First-principles data

Sc5SbTe5 [P-1], neutral Sb-on-Te antisite (site 2 of 3), 33-atom cell, from the pure elements; r2SCAN; defect formation energy 0.7 eV
(110)-oriented InPdTiZr surface [No. 99], 6.4 Å thick film; rev-vdW-DF2 (remark: doubtful: it includes the strain energy of another functional's geometry); surface energy 1.5 J/m²
cubic perovskite BaO3Sn; optB88-vdW; bulk modulus 125 GPa [expt.: bulk modulus 145.87 GPa (ceramic, 298 K, 95% dense, derived from measured E and G)]
(101)-oriented GaTi3Zn2 surface [No. 123], 8.1 Å thick film; LDA; work function 4.1 eV
CdHgTe3Zn [No. 156]; r2SCAN+D3(BJ); theoretical widest gap near the Fermi level 0.497 eV; theoretical gap between filled and empty levels 0.497 eV
(11-20)-oriented CdMgTe5Zn3 surface [No. 160], 6.6 Å thick film; HSE06; electron affinity 3.3 eV
Ag2Cl6Rh [No. 148], 2D sheet, 2-layer slab; r2SCAN+D3(BJ)-ATM+SOC; work function 7.0 eV
Co8Sc3Sn [No. 156], Fe replacing Co (site 1 of 4), substitution level 1/24; PBEsol; substitution energy 0.1 eV
(101)-oriented GaNb surface [No. 141], 10.7 Å thick film; r2SCAN+SOC; work function 4.0 eV
TaV2W3 [No. 123], neutral vacancy on the vanadium sublattice, simulation box of 24 atoms; r2SCAN; density of states within about 0.4 eV of the Fermi level 0.831 states/eV per atom
Hf3SiN [Cmcm]; v2-sregTM; theoretical band gap 0.0 eV
Cd5OS4 [No. 119], Te replacing S (site 2 of 2), substitution level 1/12; HSE06; substitution energy 0.8 eV
Ca2LaSe3 [No. 164], neutral Se self-interstitial, simulation box of 24 atoms; PBEsol+D3(BJ); density of states within about 0.4 eV of the Fermi level 0.193 states/eV per atom
BiCs2Li [No. 63], As replacing Bi, substitution level 1/8; HSE06; substitution energy 0.1 eV
O4TiW [No. 119]; PBEsol+DMFT; largest lasting moment of a d shell in the paramagnet 0.051 μB; largest instantaneous moment of a d shell 1.241 μB
S2Sn [No. 227]; HSE06; theoretical widest gap near the Fermi level 2.147 eV; theoretical gap between filled and empty levels 2.147 eV [expt.: S2Sn (P-3m1): band gap 2.34 eV (indirect absorption edge at 5-300 K)]
Sr2Ag4SnGe3 [P-4m2], neutral Ge vacancy (5-fold site), 30-atom cell, from the pure elements; PET-OMat-S (machine-learned potential); defect formation energy 0.7 eV
Cu3STe3V [No. 160]; PET-OMAD-S+D3(BJ) (machine-learned potential); volume 22 Å³ per atom
Cd3Ni [No. 221], Au replacing Cd, 16.7% Au substitution; PBEsol; density of states within about 0.4 eV of the Fermi level 0.475 states/eV per atom
Al6NbTi [No. 123]; N12-SX (remark: doubtful: it includes the strain energy of another functional's geometry); energy of mixing from TiAl3 and NbAl3 in the Pm-3m structure 1.813 meV/atom
AsAu5Ba2Sb2 [No. 115]; r2SCAN; density 10.01 g/cm³; mean distance to the nearest neighbour 2.897 Å; lattice constant a 5.156 Å; lattice constant c 9.851 Å; mean distance from As to its 4 nearest neighbours 2.798 Å; mean distance from Sb to its 4 nearest neighbours 2.772 Å
Zr2N2Te [P63/mmc], (11-20) surface, 7.3 Å film; r2SCAN; ionization potential 5.5 eV
(0001)-oriented Al3Zn4 surface [No. 176], 6.9 Å thick film; PBEsol; work function 4.2 eV
BiIn [No. 129], Sn replacing Bi, substitution level 1/16; r2SCAN (remark: doubtful: it relaxed to a cell whose proportions differ from the given one's by over 8%); density of states within about 0.4 eV of the Fermi level 0.325 states/eV per atom